DFT results

We ran SCAN+rVV10 on VPd3 (space group Pm-3m) (+2.4% biaxial strain in the (111) plane, other dimensions held) (remark: not the ground state) and found that its magnetic moment is 0.33 μB per atom.

When monoclinic AlCo3Pt2 (space group P2/m) is calculated with DFT-r2SCAN (remark: doubtful: the cell isn't fully relaxed), the magnetic moment is 0.98 μB per atom.

We ran DFT-HSE06 on cubic dicobalt silicide (Co2Si) (space group Fm-3m) (at the lattice parameters of Ir2Si) and found that its magnetic moment is 1.14 μB per atom.

When rhombohedral KRhF6 (space group R-3) is calculated with r2SCAN+D3(BJ)-ATM, the magnetic moment is 0.25 μB per atom.

We ran DFT-HSE06 on cubic MnPt7 (space group Fm-3m) (remark: not the ground state) and found that its magnetic moment is 0.89 μB per atom.

When cesium sodium iron chloride double perovskite ([001], [110] shear strain component = +2.25%) is calculated with DFT-PBEsol, the magnetic moment is 0.50 μB per atom.

We ran DFT-PBEsol on rhombohedral Na2CrSnI6 (space group R3) and found that its magnetic moment is 0.40 μB per atom.

When tetragonal PtPd3Mn4 (space group I4/mmm) (under uniaxial strain of -1.2% in the [100] direction) is calculated with DFT-HSE06, the magnetic moment is 0.00 μB per atom.

We ran DFT-r2SCAN on rhombohedral SrVF6 (space group R-3m) (under biaxial strain of +2% in the (11-20) plane) and found that its magnetic moment is 0.12 μB per atom.

We ran DFT-r2SCAN on Co4Si (space group I4/m) and found that its magnetic moment is 1.28 μB per atom.

Experiment gives CoPt3 (Pm-3m) a saturation moment per atom of 0.7 μB. When L12-ordered CoPt3 is calculated with DFT-PBEsol, the magnetic moment is 0.68 μB per atom.

When Fe5Al3 (space group Im-3m) is calculated with LDA (VWN), the magnetic moment is 0.74 μB per atom.

When monoclinic GdLaON (space group P2/m) is calculated with DFT-PBEsol, the magnetic moment is 1.73 μB per atom.

We ran TM on rhombohedral Zr2VAl3 (space group R-3m) and found that its magnetic moment is 0.11 μB per atom.

We ran DFT-HSE06 on rhombohedral GeVTe3 (space group R-3) and found that its magnetic moment is 0.40 μB per atom.

When cubic Mn3Co (space group Pm-3m) (at the lattice parameters of Mn3Ir) is calculated with DFT-PBEsol, the magnetic moment is 0.20 μB per atom.

We ran DFT-r2SCAN on MnGeN2 (space group P63/mmc) and found that its magnetic moment is 0.71 μB per atom.

We ran LDA+U on tetragonal DyCoSi3 (space group I4mm) (at the lattice parameters of DyIrSi3) and found that its magnetic moment is 0.99 μB per atom.

When tetragonal manganese distannide (MnSn2) (space group I4/mcm) is calculated with DFT-PBEsol, the magnetic moment is 0.66 μB per atom.

When rhombohedral LaBiRuAlO6 (space group R3) is calculated with r2SCAN+SOC, the magnetic moment is 0.10 μB per atom.

We ran optB88-vdW on hexagonal Ni2Co3Pd (space group P-6m2) (under biaxial strain of -1.5% in the (11-20) plane) and found that its magnetic moment is 1.12 μB per atom.

We ran rVV10 on triclinic MoN2F4 (space group P-1) (under uniaxial strain of +0.8% in the [100] direction) and found that its magnetic moment is 0.29 μB per atom.

When paramontroseite vanadium dioxide (space group Pnma) (under biaxial strain of +2.4% in the (010) plane, other dimensions fixed) is calculated with r2SCAN+rVV10, the magnetic moment is 0.33 μB per atom.

We ran AM05 on tetragonal Ti4WCu3 (space group P4/mmm) and found that its magnetic moment is 0.06 μB per atom.